KSbP2Se6 (P21): calculated and measured properties

### Volume
| source | value | notes |
|---|---|---|
| experiment | 27.52 Å³/atom | diffraction |
| rev-vdW-DF2 | 27.18 Å³/atom | calculated |
| r2SCAN+rVV10 | 27.45 Å³/atom | calculated |